| Crystal | Space group | Case | Method | Remark | Result | experimental value |
|---|---|---|---|---|---|---|
| EuGe2-type BaSi2 | - | - | revPBE | without LO-TO splitting | top optical phonon 378 cm-1 | BaSi2 (orthorhombic, Pnma): highest zone-centre phonon 486 cm⁻¹ (film, Raman microscopy) |
| ordered Si0.5Ge0.5 | No. 187 | -1.5% (10-10) biaxial strain | GW (G0W0@PBE) | - | computed smallest direct gap 0.962 eV | - |
| Zr4AlGe | No. 187 | - | PET-OMAD-S (machine-learned potential) | - | shear modulus (Hill average) 55.36 GPa; Young's modulus (Hill average) 141.6 GPa; elastic constant C11 186.0 GPa; elastic constant C12 94.30 GPa; elastic constant C13 46.78 GPa; elastic constant C33 214.0 GPa | - |
| ZrGa3 | I4/mmm | - | PBE | - | density 7.090 g/cm³; mean distance to the nearest neighbour 2.770 Å; lattice constant a 3.918 Å; lattice constant c 9.166 Å; mean distance from the Zr site to its 12 nearest neighbours 2.933 Å | a = 3.971, c = 8.729 Å (diffraction) |
| ordered Ga0.5Al0.5N | No. 31 | uniaxial [100] strain of -1.2% | WC | - | mean electron mass 0.25 m_e | - |
| Al | No. 225 | - | revPBE | - | volume 16.7 Å³/atom | volume 16.41 Å³/atom (diffraction) |
| CsErSe4 | P4/nbm | +1.6% uniaxial strain along [001], other dimensions held | PBEsol | not the ground state | mean distance to the nearest neighbour 2.710 Å; shortest distance from Er to its first shell of neighbours 2.949 Å; longest distance from Er to its first shell of neighbours 2.949 Å | - |
| GeSi2N4 | No. 6 | uniaxial [100] strain of +0.5% | GFN1-xTB (tight binding) | - | hole mass (harmonic mean over directions) 1.998 m_e; energy relative to the unstrained cell 0.174 meV/atom; uniaxial stress, positive in tension 0.957 GPa | - |
| InBSb2 | P-4m2 | +1% biaxial strain in the (001) plane | PET-OMAD-S (machine-learned potential) | without LO-TO splitting | top optical phonon 483 cm-1 | - |
| AgCu2Sb | No. 156 | - | LDA | - | density of states within about 0.4 eV of the Fermi level 0.362 states/eV per atom | - |
| SnO2 | No. 56 | - | PET-OMat-S+D3(BJ) (machine-learned potential) | - | volume 18.4 Å³/atom | SnO2 (P42/mnm): volume 11.91 Å³/atom (diffraction) |
| ThGa2 | I41/amd | -0.8% biaxial strain in the (001) plane | AM05 | - | energy relative to the unstrained cell 1.940 meV/atom; mean in-plane stress, positive in tension -1.694 GPa | - |
| 4H-SiC | - | uniaxial [1-100] strain of +1.6% | PBEsol | - | energy relative to the unstrained cell 3.801 meV/atom; uniaxial stress, positive in tension 7.330 GPa | - |
| Sr2HfSnO6 | Fm-3m | - | SevenNet-l3i5 (machine-learned potential) | - | volume 14.0 Å³/atom | - |
| ordered Ga0.4Al0.6P | No. 119 | pressure: 4.5 GPa | PBE | - | lowest optical phonon at the zone centre (negative if imaginary) 79.81 cm⁻¹; mean electronic relative permittivity 8.897; long-wavelength refractive index (mean over directions) 2.983 | - |
| Ni3Pb2S2 | No. 166 | - | PET-OMat-S (machine-learned potential) | - | volume 18.2 Å³/atom | volume 17.51 Å³/atom (diffraction) |
| TiTaAl6 | No. 65 | - | PBEsol | - | volume 15.6 Å³/atom | - |
| fcc Pt | - | - | EAM (force field) | - | bulk modulus 281 GPa | bulk modulus 278 GPa (compressibility) |
| TiHf2CN2 | No. 164 | - | PBEsol | - | volume 11.0 Å³/atom | - |
| beta-GaS | P63/mmc | - | HSE06@PBE | - | computed smallest direct gap 2.555 eV | smallest direct gap 3.05 eV |
| antifluorite Li6CoO4 | - | - | PBEsol+U | - | mean electron mass 1.52 m_e | - |
| ZnSnN2 | No. 46 | - | revPBE+D3(BJ) | doubtful: it includes the strain energy of another functional's geometry | energy of formation 0.54 eV/atom | - |
| Pt3Fe | No. 123 | uniaxial [100] strain of -0.8% | LDA | - | lattice constant c 3.818 Å; density 19.00 g/cm³; mean distance to the nearest neighbour 2.697 Å; shortest distance from Fe to its first shell of neighbours 2.697 Å; longest distance from Fe to its first shell of neighbours 2.712 Å; mean transverse strain 0.289 % | unstrained Pt3Fe (isoferroplatinum, Pm-3m): density 18.41 g/cm³ (calculated from X-ray cell) |
| ordered GaP0.6As0.4 | No. 160 | - | PBEsol | - | energy of formation -0.36 eV/atom | - |